First-principles data

cadmium chloride (space group P3m1, no. 156) by LDA → computed band gap 3.16 eV [measured: CdCl2 (R-3m): band gap = 6.4 eV (single crystal, near-normal-incidence reflectance)]
zinc-blende beryllium selenide, -0.8% biaxial strain parallel to (110) by HSE06 → computed band gap 3.43 eV [measured: unstrained BeSe (adamantine, F-43m): band gap = 4.3 eV (300 K)]
Ba6Na2CdIn3 (space group Immm) by BEEF-vdW → computed band gap 0.00 eV
10H-silicon carbide (space group P3m1, no. 156) by optB86b-vdW → computed band gap 2.04 eV [measured: SiC (4H, P63mc): band gap = 3.26 eV (below 5 K)]
Nb2CSb MAX phase (space group P63/mmc) by HSE06 → computed band gap 0.00 eV
MnMo2S2Se4 (space group P3m1, no. 156) by r2SCAN+rVV10 (remark: not the ground state) → computed band gap 0.00 eV
CdZn3Be2Se2Te4 (space group C2, no. 5), -1% uniaxial strain parallel to [100] by HSE06 → computed band gap 2.14 eV
SrNbNO2 (space group P4mm) by LDA → computed band gap 1.59 eV [measured: SrNbNO2 (alloy, I4/mcm): band gap = 1.9 eV (optical absorption edge)]
Mg2Zn4SeS4Te (space group P3) by PBEsol → computed band gap 2.04 eV
K2BaMo2O8 (space group R-3m), -2% uniaxial strain along [1-100] by HSE06 → computed band gap 5.96 eV
AgNb2 (space group I4/mmm, no. 139) by PBEsol+DMFT → computed band gap 0.00 eV
ordered Si0.5Ge0.5 (space group Amm2, no. 38) by MS1 → computed band gap 0.82 eV [measured: Si0.5Ge0.5 (alloy, amorphous): optical gap = 1.43 eV (film, hydrogenated a-Si,Ge:H, about 50 at.% Ge, magnetron sputtered, Tauc plot)]
In2Bi2Sr3BaS10 (space group Cm, no. 8) by HSE06 → computed band gap 2.37 eV
W2MoTa (space group P2/m, no. 10) by HSE06 → computed band gap 0.00 eV
PtTa5 (space group Cmmm, no. 65), lattice parameters set to V5Pt values by HSE06 → computed band gap 0.00 eV
AlGa3S2Te4 (space group P1) by PBEsol → computed band gap 1.43 eV